Computed values

| Compound | Symmetry | System | measured | Functional | Remark | Result |
|---|---|---|---|---|---|---|
| Sb2Te3 | R-3m | Pb on Sb's site | - | a hydrogen-like model (on r2SCAN+rVV10's band mass) | a hydrogen-like estimate | acceptor level above the VBM 0.00 eV; depth of the defect's deepest level from the nearer band edge 0.00 eV |
| double perovskite Sr2CaMoO6 (0 1 0) surface | - | - | - | r²SCAN | - | surface energy γ 1.07 J/m² |
| Heusler Pd2MnGe | Fm-3m | - | - | r²SCAN | - | density 9.53 g/cm^3; decomposition energy (negative if stable) 63 meV atom⁻¹; energy of cohesion 4.25 eV per atom; electronic density of states at the Fermi level N(E_F) 0.41 per eV per atom |
| CaZr2Rh3 (0 0 1) surface | P4/mmm | - | - | r²SCAN | on (001), with the saddle 0.38 eV below the gas | H2O dissociation barrier starting from the gas-phase molecule at the r2SCAN level 0.00 eV |
| Ga8BiAs7 | F-43m | Te on Bi's site | - | a hydrogen-like model (on r2SCAN's band mass) | a hydrogen-like estimate | donor level below the CBM (HSE06) 0.00 eV; HSE06 ionization energy of the deepest defect level, measured from the nearer band edge 0.00 eV |
| BaRu2Ge2 | Fddd | - | - | r²SCAN | - | density 7.45 g/cm^3; decomposition energy (negative if stable) -125 meV atom⁻¹; energy of cohesion 5.02 eV per atom; electronic density of states at the Fermi level N(E_F) 0.27 per eV per atom |
| RbAg4In8 | I4/mmm | - | - | r²SCAN | - | modulus of elasticity in shear 19 GPa; E-modulus 50 GPa |
| MgZn4O5 | Cmc21 | - | Mg0.2Zn0.8O (wurtzite, P63mc): band gap = 3.58 eV (film, 300 K, UV-Vis transmittance and reflectance) | HSE | - | theoretical band gap 2.95 eV |